Computed values

Within PBE, β-tin nitride (#176) is found to have a shear modulus (VRH average) of 34.38 GPa, a VRH-averaged elastic modulus E of 93.26 GPa, an elastic stiffness constant C$_{11}$ of 143.1 GPa, an elastic stiffness constant C$_{12}$ of 98.05 GPa, an elastic stiffness constant C$_{13}$ of 64.87 GPa and an elastic stiffness constant C$_{33}$ of 241.1 GPa. In the lab, Sn3N4 (γ, spinel, Fd-3m) shows a shear modulus of 64 GPa (nanoindentation). LaMnPS (#129) was studied in MACE-MPA-0 (machine-learned potential) (remark: doubtful: it relaxed to a cell whose proportions differ from the given one's by over 8%), where its shear modulus (VRH average) equals 27.82 GPa, its VRH-averaged elastic modulus E equals 74.42 GPa, its elastic stiffness constant C$_{11}$ equals 113.3 GPa, its elastic stiffness constant C$_{12}$ equals 33.85 GPa, its elastic stiffness constant C$_{13}$ equals 69.89 GPa and its elastic stiffness constant C$_{33}$ equals 139.9 GPa. SrSe (strontium selenide) (#225) (on the lattice of SrTe) was studied in SevenNet-l3i5+D3(BJ) (machine-learned potential), where its shear modulus (VRH average) equals 13.71 GPa, its VRH-averaged elastic modulus E equals 31.87 GPa, its elastic stiffness constant C$_{11}$ equals 30.68 GPa, its elastic stiffness constant C$_{12}$ equals 8.26 GPa, its elastic stiffness constant C$_{44}$ equals 15.68 GPa and its Poisson's ratio ν$_{H}$ in the Hill approximation equals 0.162. Within GFN1-xTB (tight binding), SiC (silicon carbide) (#187) is found to have a shear modulus (VRH average) of 34.85 GPa, a VRH-averaged elastic modulus E of 91.14 GPa, an elastic stiffness constant C$_{11}$ of 426.9 GPa, an elastic stiffness constant C$_{12}$ of 191.9 GPa and an elastic stiffness constant C$_{13}$ of 4.26 GPa. In experiments on SiC (hexagonal (α)), the shear modulus is 192 GPa (ceramic, 293 K, high purity, hot-pressed powder). In experiments on SiC (α (4H reflection used), P63mc), the Young's modulus is 399.9 GPa (ceramic, hot isostatically pressed, ground lengthwise, mechanical bending). Hf4ZrNbN6 (P3m1) was studied in PET-OMat-S (machine-learned potential), where its shear modulus (VRH average) equals 133.3 GPa, its VRH-averaged elastic modulus E equals 340.2 GPa, its elastic stiffness constant C$_{11}$ equals 422.9 GPa, its elastic stiffness constant C$_{12}$ equals 156.9 GPa, its elastic stiffness constant C$_{13}$ equals 185.9 GPa and its elastic stiffness constant C$_{33}$ equals 376.8 GPa. Within SevenNet-0 (machine-learned potential), Mo$_{3}$Nb (#2) is found to have a shear modulus (VRH average) of 39.47 GPa, a VRH-averaged elastic modulus E of 112.2 GPa, a highest zone-center phonon frequency of the computed cell of 207.1 cm^-1, an energy relative to the ordered P2/m structure of -2.218 meV atom⁻¹, a Poisson's ratio ν$_{H}$ in the Hill approximation of 0.421 and a longitudinal sound speed in the polycrystalline material of 5.490 km s⁻¹. ordered InP$_{0.25}$As$_{0.25}$Sb$_{0.5}$ (#6) was studied in PET-OMat-S (machine-learned potential), where its shear modulus (VRH average) equals 23.26 GPa, its VRH-averaged elastic modulus E equals 59.24 GPa, its Poisson's ratio ν$_{H}$ in the Hill approximation equals 0.274, its Vickers hardness predicted by an empirical model equals 3.512 GPa, its longitudinal sound speed in the polycrystalline material equals 3.773 km s⁻¹ and its isotropic aggregate V$_{S}$ equals 2.107 km s⁻¹. Within PBE, LiNbO$_{6}$Sr$_{3}$ (#167) is found to have a shear modulus (VRH average) of 46.93 GPa, a VRH-averaged elastic modulus E of 120.2 GPa, an elastic stiffness constant C$_{11}$ of 164.9 GPa, an elastic stiffness constant C$_{12}$ of 73.98 GPa and an elastic stiffness constant C$_{13}$ of 42.83 GPa. Al$_{9}$Pt$_{2}$ (#14) was studied in PET-OMat-S (machine-learned potential), where its shear modulus (VRH average) equals 46.05 GPa and its VRH-averaged elastic modulus E equals 121.2 GPa. Within PET-OMat-S (machine-learned potential), B2 AgSc (#221) is found to have a shear modulus (VRH average) of 23.00 GPa, a VRH-averaged elastic modulus E of 62.74 GPa, an elastic stiffness constant C$_{11}$ of 89.70 GPa, an elastic stiffness constant C$_{12}$ of 70.57 GPa, an elastic stiffness constant C$_{44}$ of 40.80 GPa and a Poisson's ratio ν$_{H}$ in the Hill approximation of 0.364. BaO$_{6}$PbZr$_{2}$ (#25) was studied in MACE-MPA-0 (machine-learned potential), where its shear modulus (VRH average) equals 64.73 GPa, its VRH-averaged elastic modulus E equals 167.8 GPa, its Poisson's ratio ν$_{H}$ in the Hill approximation equals 0.296, its longitudinal sound speed in the polycrystalline material equals 5.758 km s⁻¹, its isotropic aggregate V$_{S}$ equals 3.099 km s⁻¹ and its Debye temperature derived from elastic moduli equals 414.5 K. Within SevenNet-l3i5 (machine-learned potential), CsAlHf2S5O (Amm2) is found to have a shear modulus (VRH average) of 30.37 GPa, a VRH-averaged elastic modulus E of 78.06 GPa, a Poisson's ratio ν$_{H}$ in the Hill approximation of 0.285, a longitudinal sound speed in the polycrystalline material of 4.571 km s⁻¹, an isotropic aggregate V$_{S}$ of 2.505 km s⁻¹ and a Debye temperature derived from elastic moduli of 289.1 K. Cs$_{2}$Mg$_{3}$N$_{2}$Se (#191) was studied in MACE-MPA-0 (machine-learned potential), where its shear modulus (VRH average) equals 4.24 GPa, its VRH-averaged elastic modulus E equals 11.99 GPa, its elastic stiffness constant C$_{11}$ equals 52.02 GPa, its elastic stiffness constant C$_{12}$ equals 49.79 GPa, its elastic stiffness constant C$_{13}$ equals -0.41 GPa and its elastic stiffness constant C$_{33}$ equals 32.00 GPa. 6H-zinc sulfide (started as P63mc (form 1)) was studied in PBEsol, where its shear modulus (VRH average) equals 34.35 GPa, its VRH-averaged elastic modulus E equals 89.94 GPa, its elastic stiffness constant C$_{11}$ equals 127.4 GPa, its elastic stiffness constant C$_{12}$ equals 60.33 GPa and its elastic stiffness constant C$_{13}$ equals 46.77 GPa. In the lab, ZnS (F-43m) shows a shear modulus of 30.9 GPa (isotropic average of measured elastic constants). In the lab, ZnS (phase not stated) shows a Young's modulus of 74.5 GPa (FLIR grade). S$_{8}$SnTi$_{2}$W (#12) was studied in PET-MAD-S 1.6 (machine-learned potential), where its shear modulus (VRH average) equals 29.49 GPa and its VRH-averaged elastic modulus E equals 71.03 GPa. hexagonal cadmium sulfide was studied in LAK, where its shear modulus (VRH average) equals 17.78 GPa, its VRH-averaged elastic modulus E equals 48.38 GPa, its elastic stiffness constant C$_{11}$ equals 82.72 GPa, its elastic stiffness constant C$_{12}$ equals 49.85 GPa and its elastic stiffness constant C$_{13}$ equals 41.36 GPa. As measured, it has a shear modulus of 15 GPa (hexagonal, polycrystal, 293 K), a Young's modulus of 42 GPa (hexagonal, 293 K, polycrystal average from single-crystal data), a C11 of 85.65 GPa (hexagonal, single crystal, constant electric field), a C12 of 52.08 GPa (wurtzite, single crystal, 300 K, adiabatic) and a C13 of 45.67 GPa (B4 (α-ZnS type), 300 K). Ni (nickel) (#225) was studied in CHGNet 0.3.0 (machine-learned potential), where its shear modulus (VRH average) equals 68.71 GPa, its VRH-averaged elastic modulus E equals 186.4 GPa, its elastic stiffness constant C$_{11}$ equals 268.6 GPa, its elastic stiffness constant C$_{12}$ equals 189.8 GPa, its elastic stiffness constant C$_{44}$ equals 99.71 GPa and its Poisson's ratio ν$_{H}$ in the Hill approximation equals 0.356. In the lab, it shows a shear modulus of 76 GPa (typical value), a Young's modulus of 207 GPa (bulk), a C11 of 261 GPa, a C12 of 150 GPa (10 MHz pulse-echo), a C44 of 122 GPa (single crystal, 298 K, zero magnetic field) and a Poisson's ratio of 0.3 (annealed). Within SevenNet-0 (machine-learned potential), alpha-quartz silica is found to have a shear modulus (VRH average) of 43.27 GPa, a VRH-averaged elastic modulus E of 91.54 GPa, an elastic stiffness constant C$_{11}$ of 82.43 GPa, an elastic stiffness constant C$_{12}$ of -0.80 GPa, an elastic stiffness constant C$_{13}$ of 13.55 GPa and an elastic stiffness constant C$_{33}$ of 96.77 GPa. In experiments on it, the shear modulus is 44.3 GPa (295 K, Voigt-Reuss-Hill average of measured elastic constants), the Young's modulus is 95.6 GPa (single crystal, Hill average of measured single-crystal constants), the C11 is 86.83 GPa (α-quartz), the C12 is 7.04 GPa (quartz, single crystal), the C13 is 11.91 GPa (quartz, single crystal, constant electric field) and the C33 is 107.2 GPa (α-quartz, 298 K, constant electric field). Within PBEsol, Ir4SiGe3 (R3) is found to have a shear modulus (VRH average) of 65.38 GPa, a VRH-averaged elastic modulus E of 179.8 GPa, an elastic stiffness constant C$_{11}$ of 316.1 GPa, an elastic stiffness constant C$_{12}$ of 195.0 GPa, an elastic stiffness constant C$_{13}$ of 199.0 GPa and an elastic stiffness constant C$_{33}$ of 337.1 GPa. Si (silicon) (#206) was studied in PBEsol (remark: doubtful), where its shear modulus (VRH average) equals 66.09 GPa, its VRH-averaged elastic modulus E equals 160.1 GPa, its elastic stiffness constant C$_{11}$ equals 184.0 GPa, its elastic stiffness constant C$_{12}$ equals 46.59 GPa, its elastic stiffness constant C$_{44}$ equals 64.41 GPa and its Poisson's ratio ν$_{H}$ in the Hill approximation equals 0.211. When Si (diamond cubic, Fd-3m) is measured, the Poisson's ratio is 0.28 (300 K, (100) orientation). When Si (diamond, Fd-3m) is measured, the shear modulus is 67 GPa (298 K, in the (111) plane) and the Young's modulus is 160 GPa. Within MACE-MPA-0 (machine-learned potential), In$_{2}$O$_{6}$ScY (#164) is found to have a shear modulus (VRH average) of 54.92 GPa, a VRH-averaged elastic modulus E of 147.0 GPa, an elastic stiffness constant C$_{11}$ of 229.2 GPa, an elastic stiffness constant C$_{12}$ of 140.0 GPa, an elastic stiffness constant C$_{13}$ of 106.7 GPa and an elastic stiffness constant C$_{33}$ of 206.2 GPa. Within PET-OMat-S (machine-learned potential), B2 ruthenium monosilicide is found to have a shear modulus (VRH average) of 118.1 GPa, a VRH-averaged elastic modulus E of 305.8 GPa, an elastic stiffness constant C$_{11}$ of 493.2 GPa, an elastic stiffness constant C$_{12}$ of 126.5 GPa, an elastic stiffness constant C$_{44}$ of 87.30 GPa and a Poisson's ratio ν$_{H}$ in the Hill approximation of 0.295. Ge$_{2}$IrTi (#31) was studied in PET-OMat-S (machine-learned potential), where its shear modulus (VRH average) equals 40.10 GPa, its VRH-averaged elastic modulus E equals 109.8 GPa, its Poisson's ratio ν$_{H}$ in the Hill approximation equals 0.369, its longitudinal sound speed in the polycrystalline material equals 4.462 km s⁻¹, its isotropic aggregate V$_{S}$ equals 2.030 km s⁻¹ and its Debye temperature derived from elastic moduli equals 268.0 K. La$_{2}$NP (#123) was studied in PBE, where its shear modulus (VRH average) equals 53.50 GPa, its VRH-averaged elastic modulus E equals 133.1 GPa, its elastic stiffness constant C$_{11}$ equals 155.0 GPa, its elastic stiffness constant C$_{12}$ equals 62.03 GPa, its elastic stiffness constant C$_{13}$ equals 42.12 GPa and its elastic stiffness constant C$_{33}$ equals 175.8 GPa.